Calculations on Ca3Au5 in P-62m (wavelength: 633, thickness: 10) with PBEsol, for the best-conducting or the mean polarisation (remark: above a zero of ε1 at 3.10 eV that is too damped to count) yield a lowest plasmon energy ħω_p (highest-conductivity or averaged polarization) of 9.83 eV. With r2SCAN, we obtain for Y2PPo in R-3m a ħω_p (r²SCAN) of 3.57 eV, a r2SCAN resistivity of a square wire of width 8 nm at 300 K of 42.3 μΩ cm, an electrical resistivity due to phonon scattering at 77 K, calculated with Ziman's formula and the r2SCAN functional of 5.33 μΩ cm, a r2SCAN relative temperature coefficient of the electron-phonon resistivity, d(ln ρ)/dT, at 300 K of 0.36 % per K, an electron momentum relaxation time at 300 K (Drude model) of 11.5 fs and a ρ_max/ρ_min over crystal directions in r2SCAN of 3.91. With r2SCAN, we obtain for Ca2Bi5Sb in P4/mmm a magnetic moment per atom of 0.00 μB/atom. Calculations on lead aluminate in Ama2 with HSE06 yield a calculated minimum direct band gap of 5.03 eV. With r2SCAN+rVV10, we obtain for Pb2InS2I in P3m1 a magnetic moment per atom of 0.00 μB/atom. With GW (G₀W₀@r2SCAN), we obtain for CsLa3O2N2 in Cm a calculated energy band gap of 1.95 eV. Calculations on Rb3Lu2(AsO4)3 in C2 with r2SCAN, of the electrons alone, at long wavelengths yield a refractive index of 1.738 and a birefringence of 0.016. Calculations on tungsten tetrabromide oxide in I4 with r2SCAN+rVV10 with independent particles and HSE06's gap, where absorption reaches 1 per μm yield a threshold energy hν for an absorption coefficient of 1 per micron of 1.81 eV. Calculations on BiZnAsBr2 in Pm with r2SCAN+D4, averaged at 300 K yield an average hole effective mass of 0.31 mₑ. Calculations on GaTeCl in Pnnm with vdW-DF3-opt2 yield a magnetic moment per atom of 0.00 μB/atom. Calculations on Na3AlAs2 in Ibam with DD-r2SCANH with spin-orbit coupling yield a smallest vertical gap relative to the band gap E_g, both from DD-r2SCANH of 0.07 eV. With r2SCAN, we obtain for Li2Zr2NbN4 in R-3m a magnetic moment per atom of 0.00 μB/atom. Calculations on NbPS in Immm with PBEsol, at 300 K with vibrations yield a PBEsol volume at 300 K including vibrational effects of 15.91 Å3/atom. As measured, it has a volume of 16.08 Å³/atom (diffraction). Calculations on KScSe2 in R-3m with r2SCAN+rVV10 yield an ε_static (polaron model input) of 13.1. With a calculation of masses (PBEsol's bands fitted to HSE06's, with spin-orbit coupling), we obtain for Mg6SbPN2 in P4/mmm (carriers: both) a HSE06 hole complexity factor of 1.4, an assured hole Fermi surface complexity factor (HSE06) of 1.4 and a minimum vertical separation between the two highest valence bands near the VBM (HSE06) of 0.17 eV. With LDA, we obtain for SnTa2MoS6 in P-6m2 a magnetic moment per atom of 0.00 μB/atom. With r2SCAN+rVV10, we obtain for thallium gallium ditelluride in I4/mcm a low-frequency dielectric constant of 31.5. Calculations on Cu2Zn2Ge in P-3m1 with r2SCAN yield a mean atomic volume of 14.4 Å3/atom. Calculations on Th2AlH5 in I4/mcm with r2SCAN+rVV10 yield a majority-minus-minority spin polarisation of the current of 0.0 %, a v_F (rms) of 4.93 10⁵ m/s, a minimum plasma frequency over all directions of 1.90 eV, a resistivity × mean free path (ρλ) of 45.7 10⁻¹⁶ Ω m², a resistivity times electron mean free path along the axis where the product is smallest of 39.8 10⁻¹⁶ Ω m² and a ρλ figure of merit along the least favorable axis of 64.8 10⁻¹⁶ Ω m². With HSE06, we obtain for thallium hexafluorogermanate in P-3m1 a calculated energy band gap of 6.25 eV. Calculations on TcBe2 in Fd-3m with isotropic Eliashberg theory in r2SCAN yield a superconducting critical temperature T_c (isotropic Migdal–Eliashberg, r2SCAN) of 1.8 K. Calculations on CsRaF3 in R3c with r2SCAN yield a volumetric mass density of 5.22 g/cm^3, an E_compound − E_competing phases of 71 meV atom⁻¹ and an atomisation energy per atom of 4.47 eV atom⁻¹. With G0W0 with the Bethe-Salpeter equation (from r2SCAN), we obtain for RbMgHF2 in P4/mmm a lowest zero-momentum exciton energy E_X (G0W0/BSE) of 8.10 eV and a calculated exciton binding energy included in the optical gap of 1.46 eV. With r2SCAN with the coupling to phonons, we obtain for Sc2RuZn in Fm-3m a linear specific heat coefficient at the r2SCAN level of 5.61 mJ/(mol K²).